Simulation summary

| formula | space group | case | method | remark | result | observed |
|---|---|---|---|---|---|---|
| SrNa₆F₈ | R-3, no. 148 | - | r2SCAN+D3(BJ) | - | electron effective mass 0.57 m_0 | - |
| trirutile MgBi₂O₆ | - | under uniaxial strain of +2% in the [001] direction | DFT-PBEsol | without LO-TO splitting | highest phonon wavenumber at q = 0 (without LO–TO splitting) 637 1/cm | - |
| ScRu₃B₂ | P6/mmm, no. 191 | lattice parameters set to LuRu₃B₂ values | DFT-PBEsol | - | density of states within about 0.2 eV of the Fermi energy 0.622 states/eV per atom; orientationally averaged unscreened plasma frequency 4.468 eV; in-plane Drude plasma frequency 3.752 eV; ω_p ∥ c 5.633 eV; ⟨ρλ⟩ (orientational average) 11.26 10⁻¹⁶ Ω m²; ρλ figure of merit for basal-plane transport 13.62 10⁻¹⁶ Ω m² | - |
| Mg₂YSbO₆ | R-3, no. 148 | lattice parameters set to Mg₂BiSbO₆ values | DFT-PBEsol | - | lowest zone-center optical phonon frequency (negative if imaginary) 143.0 1/cm; mean high-frequency relative permittivity 3.663; mean long-wavelength refractive index 1.914; birefringence (n_e − n_o) 0.012 | - |
| In₄C₃ | R-3m, no. 166 | - | r2SCAN+D3(BJ)-ATM | - | average volume per atom 16.8 Å^3/atom | - |
| Al₄P₃As | P-4m2, no. 115 | - | DFT-HSE06 | without LO-TO splitting | highest phonon wavenumber at q = 0 (without LO–TO splitting) 473 1/cm | - |
| PtAu₃ | C2/m, no. 12 | +2.4% (001) biaxial strain | EAM (force field) | - | lowest zone-center optical phonon frequency (negative if imaginary) 35.08 1/cm | - |
| Pd4InGaAl4 | C2/m | -3% uniaxial strain along [001], other dimensions held | DFT-HSE06 | - | density of states within about 0.2 eV of the Fermi energy 0.209 states/eV per atom; E_strained − E_unstrained 10.11 meV per atom; tension-positive uniaxial stress -6.763 GPa | - |
| ZrNbMoCu | F-43m, no. 216 | - | MACE-MPA-0 (machine-learned potential) | - | G_H 43.31 GPa; VRH-averaged elastic modulus E 118.8 GPa; elastic modulus C11 199.4 GPa; elastic modulus C12 131.9 GPa; elastic modulus C44 51.16 GPa; polycrystalline Poisson's ratio ν (Hill average) 0.372 | - |
| AlB2-type MnB₂ | P6/mmm, no. 191 | under uniaxial strain of +1.5% in the [1-100] direction | DFT-r2SCAN | - | average volume per atom 8.0 Å^3/atom | unstrained MnB2 (P6/mmm): volume = 7.93 Å³/atom (diffraction) |
| AgScI₄ | I-4, no. 82 | at 3 gigapascals | DFT-PBEsol | - | lowest zone-center optical phonon frequency (negative if imaginary) 32.87 1/cm; mean high-frequency relative permittivity 5.934; mean long-wavelength refractive index 2.436; birefringence (n_e − n_o) -0.041 | - |
| Li4NI | P4/nmm | - | LAK | - | computed minimum direct band gap 1.030 eV | - |